Simulation summary

Calculations on the Fe-Co compound Fe₇Co (P2/m, monoclinic) (-3% uniaxial strain along [010]) with MACE-MPA-0 (machine-learned potential) yield an energy relative to the unstrained cell of 8.813 meV/atom and a uniaxial stress, positive in tension of -7.689 GPa.
Calculations on Al2SeS (R3m) with GW (G₀W₀@PBEsol) yield a calculated band gap of 2.13 eV.
With rSCAN, we obtain for thorium iron sulfide (Th₂FeS₅) (C2/c, monoclinic) (spins alternating (001) planes) (remark: doubtful: it includes the strain energy of another functional's geometry) an energy relative to the ferromagnetic start of -95.84 meV per Fe atom.
Calculations on Na₄AsBr (I4/mmm, tetragonal) (-2% biaxial strain in the (001) plane) with DFT-PBEsol yield a calculated band gap of 0.00 eV.
With PBE0@PBE, we obtain for yttrium aluminum selenide (YAlSe₃) (R32, rhombohedral) a calculated smallest direct gap of 2.801 eV.
Calculations on zirconium germanide (ZrGe) (Cmcm, orthorhombic) with DFT-PBEsol yield a density of states within about 0.2 eV of the Fermi level of 0.359 states/eV per atom.
Calculations on palladium indium arsenide (Pd₅InAs) (P4/mmm, tetragonal) with DFT-PBE yield a density of states within about 0.2 eV of the Fermi level of 0.158 states/eV per atom.
With DFT-PBE, we obtain for RuCoSi2 (P4/mmm) a lowest optical phonon at the zone centre (negative if imaginary) of 122.7 cm⁻¹.
With DFT (r2SCAN), we obtain for ordered Hf₀.₅Ti₀.₅NbC₂ (C2/m, monoclinic) (-1% biaxial strain in the (100) plane) a lattice constant a of 10.59 Å, a lattice constant b of 3.139 Å, a lattice constant c of 5.435 Å, a density of 8.588 g/cm³, a mean distance to the nearest neighbour of 2.208 Å and a shortest distance from Ti to its first shell of neighbours of 2.213 Å.
With DFT-PBE, we obtain for Li₂Ta₂P₃Cl₃ (Amm2, orthorhombic) a density of states within about 0.2 eV of the Fermi level of 0.371 states/eV per atom.
Calculations on calcium magnesium nitride (CaMg₂N₂) (P3̄m1, trigonal) with PBE0@PBE yield a calculated band gap of 3.75 eV. In experiments on it, the band gap is 3.2 eV (trigonal P-3m1, powder, 300 K, diffuse reflectance).
Calculations on CeSb (Fm-3m) (-2% biaxial strain in the (001) plane) with DFT (LDA) yield a magnetic moment of 0.50 μB per atom. When unstrained CeSb (field-aligned paramagnetic phase above the 1/3 plateau, Fm-3m) is measured, the saturation moment per atom is 1 μB (single crystal, SQUID magnetometry).